According to HSE06+D3(BJ), HfZrSnS6 in P312 (remark: without LO-TO splitting) has a highest-frequency Γ mode without LO–TO splitting of 347 cm⁻¹.
At the DFT-r2SCAN level, Al3GaO6 in Pc shows a calculated E_g (direct) of 5.351 eV. Experiment gives Al3GaO6 (alloy, R-3c) a band gap of 7.88 eV (film, XPS energy-loss onset).
According to DFT-r2SCAN, ordered In₀.₂Sc₀.₂Ga₀.₂Al₀.₄N in Cm, #8 (remark: doubtful) has a hole effective mass m_h* harmonically averaged over directions of 0.905 m₀.
At the rev-vdW-DF2 level, MoTeSe in Cm (remark: doubtful: it includes the strain energy of another functional's geometry) shows a heat of formation of -0.43 eV/atom.
According to DFT-HSE06, ZnLaGe in P4/nmm, #129 has a heat of formation of -0.45 eV/atom.
According to N12, Cd₄BeS₅ in I-4, #82 (at 2 GPa) has a mean electronic dielectric constant ε_∞ of 5.645, a mean long-wavelength refractive index of 2.376 and an extraordinary minus ordinary refractive index of 0.011.
According to DFT-HSE06, MgCsRbBrCl₃ in I4mm, #107 (+2% biaxial strain in the (001) plane) has a cell parameter a of 5.189 Å, a lattice parameter c of 17.10 Å, a calculated density of 3.093 g/cm³, a nearest-neighbor distance averaged over all atoms of 2.826 Å, a minimum distance from Mg to its nearest neighbors of 2.449 Å and a longest center-to-vertex distance in the Mg coordination polyhedron of 2.670 Å.
According to r2SCAN+D4, Be₂PN₃ in Cmc2₁, #36 (at 10 GPa) has a static dielectric constant of 8.2.
According to DFT-PBEsol, MoKCs₂BrF₅ in I4mm, #107 (+3% biaxial strain in the (001) plane, other dimensions held) has a min. optical phonon freq. at Γ (imag. as negative) of 49.76 cm⁻¹.
According to PET-OMat-S (machine-learned potential), Co₂NiCu₅ in I4/mmm, #139 has a heat of formation of 0.16 eV/atom.
At the PET-OMat-S (machine-learned potential) level, HfSe in P-6m2, #187 (on the lattice of TiSe) (remark: without LO-TO splitting) shows a highest-frequency Γ mode without LO–TO splitting of 275 cm⁻¹.
At the PET-OMat-S (machine-learned potential) level, CuCs₅Sb₂ in R-3m, #166 shows an isotropic shear modulus μ (Hill approximation) of 3.66 GPa, a Hill-averaged Young's modulus of 9.99 GPa, an elastic modulus C11 of 21.41 GPa, an elastic modulus C12 of 11.09 GPa, an elastic modulus C13 of 3.85 GPa and an elastic modulus C33 of 29.83 GPa.
At the DFT-PBEsol level, Na₆OTe₂ in P-3m1, #164 shows a min. optical phonon freq. at Γ (imag. as negative) of 40.17 cm⁻¹, a mean electronic dielectric constant ε_∞ of 5.086, a mean long-wavelength refractive index of 2.255 and an extraordinary minus ordinary refractive index of 0.044.
At the DFT-r2SCAN level, MgCdSe2 in I-42d shows a K_0 of 51 GPa.
At the DFT-r2SCAN level, Zr4AuIn3 in P4/mmm shows a DOS within ~0.2 eV of E_F of 0.595 states/eV per atom.
At the DFT-r2SCAN level, InAl7N5As3 in Pm shows an ω_max(Γ) of the simulation cell of 722.1 cm⁻¹.